DFT results

crystal	symmetry	system	theory	result	expt.
ZrCu2Al	P6_3/mmc	-	WC	N(E) within ~0.2 eV of EF 0.389 states/eV per atom	-
ε-tantalum nitride	P-62m	-	DFT-r2SCAN	N(E) within ~0.2 eV of EF 0.085 states/eV per atom	-
InTaO4 (indium tantalate)	Cmmm	(001) in-plane biaxial strain of +3%	DFT-r2SCAN	atomic volume 13.0 Å^3/atom	unstrained InTaO4 (P2/c): volume = 11.98 Å³/atom (diffraction)
KLiWO4 (lithium potassium tungstate)	I-4	-	DFT-HSE06	calculated lowest direct band-gap energy E_dir 6.655 eV	-
TaAu5	C2/m	+3% biaxial strain in the (001) plane, other dimensions held	DFT-PBEsol	wavenumber of the lowest-lying optical phonon at the Brillouin zone centre (negative if imaginary) 32.34 1/cm	-
ScIn2AlN4	Amm2	-	MVS	calculated band-gap energy 1.98 eV	-
Ca3N2 (calcium nitride)	P-3m1	(10-10) in-plane biaxial strain of -1.2%	GW (G0W0@r²SCAN)	calculated lowest direct band-gap energy E_dir 2.993 eV	unstrained Ca3N2 (α, anti-bixbyite, Ia-3): band gap = 1.55 eV
Ba4Cd	I4/m	-	DFT-PBEsol	wavenumber of the lowest-lying optical phonon at the Brillouin zone centre (negative if imaginary) 46.92 1/cm	-